DFT results

When rhombohedral PbGe3Te4 [R3m, No. 160] is calculated with r2SCAN+rVV10, the phononic thermal conductivity κph parallel to the crystallographic a axis at room temperature from the BTE at the r2SCAN level is 1.59 W/(m K), the lattice thermal cond. κ_latt ∥ b (T = 300 K, r2SCAN, Boltzmann eq.) is 1.59 W/(m K), the κL along c at room temperature (r2SCAN-BTE) is 1.40 W/(m K), the r2SCAN BTE mean free path Λ50 at 50% thermal conductivity accumulation at room temperature is 9.4 nm, the isotope-pure κph at room temperature, averaged over directions (BTE, r2SCAN) is 1.54 W/(m K) and the Γ_4ph/Γ_total of heat-carrying phonons at room temperature (r2SCAN, BTE) is 15.8 %.
When monoclinic Ge2Te3 [C2/m, No. 12] is calculated with HSE06, the computed Eg^dir is 1.32 eV.
When magnesium aluminum oxide spinel [Fd-3m, No. 227] is calculated with r2SCAN+rVV10, the density ρ is 3.59 g/cm^3, the energy relative to competing phases is -33 meV atom⁻¹ and the cohesive energy per atom is 6.26 eV/atom. Measurements on it find a density of 3.6 g/cm³ and a cohesive energy of 6.101 eV per atom.
We ran HSE06 on K2TeO3 [P-3] and found that its cell volume per atom is 20.6 Å³/atom. Experimentally, it has a volume of 20.11 Å³/atom (diffraction).
We ran r2SCAN on V10Ga6C [P-31m] and found that its highest magnetic moment on any atom is 0.94 μ_B, its μ_0M_s is 0.02 T, its modulus of the electron spin polarization P(EF) is 10 % and its energy advantage of parallel spin alignment over the best alternative arrangement is -22 meV per magnetic atom.
We ran HSEsol on orthorhombic Ba2H2O [Ibam, No. 72] and found that its εs is 9.0.
When triclinic In3AsSe6 [P-1, No. 2] is calculated with r2SCAN+rVV10, the phononic thermal conductivity κph parallel to the crystallographic a axis at room temperature from the BTE at the r2SCAN level is 1.33 W/(m K), the lattice thermal cond. κ_latt ∥ b (T = 300 K, r2SCAN, Boltzmann eq.) is 0.87 W/(m K), the κL along c at room temperature (r2SCAN-BTE) is 0.63 W/(m K), the r2SCAN BTE mean free path Λ50 at 50% thermal conductivity accumulation at room temperature is 11.3 nm, the isotope-pure κph at room temperature, averaged over directions (BTE, r2SCAN) is 0.91 W/(m K) and the Γ_4ph/Γ_total of heat-carrying phonons at room temperature (r2SCAN, BTE) is 9.3 %.
When Pt2Te3 [R-3m] (element: Pt) is calculated with r2SCAN, initial state alone, the average Pt 4f7/2 binding energy in the initial-state approximation is 71.40 eV and the range of initial-state Pt 4f7/2 binding energies across sites is 0.81 eV.